Calculated properties

crystal, symmetry, system, expt., method, remark, magnetic moment per atom [μB per atom]
FeNi2 intermetallic, P-6m2, -, "FeNi2 (alloy, Fm-3m): saturation moment per atom = 1.444 μB (2 K, SQUID)", WC, -, 1.3
manganese antimonide, P63/mmc, -, saturation moment per atom = 1.75 μB, PBEsol, -, 1.4
vanadium niobium oxide (VNbO4), I-4m2, -, -, PBEsol, -, 0.3
ordered MnAs0.5P0.5, P21/c, (2+2) SL, -, PBEsol, doubtful, 0.7
FeCoPdNi intermetallic, Pmmm, -, "Fe0.25Co0.25Ni0.25Pd0.25 (alloy, Fm-3m): saturation moment per atom = 1.478 μB (magnetization isotherm at 50 K)", r2SCAN+rVV10, -, 1.5
CrAlTa2Ti4C4, P-6m2, (1+1) SL, -, WC, -, 0.2
NiFe2Co, P-6m2, -, -, r2SCAN, -, 2.1
CoRhNi2Cu2 intermetallic, Pmm2, (2+2) SL, -, PBE, -, 0.6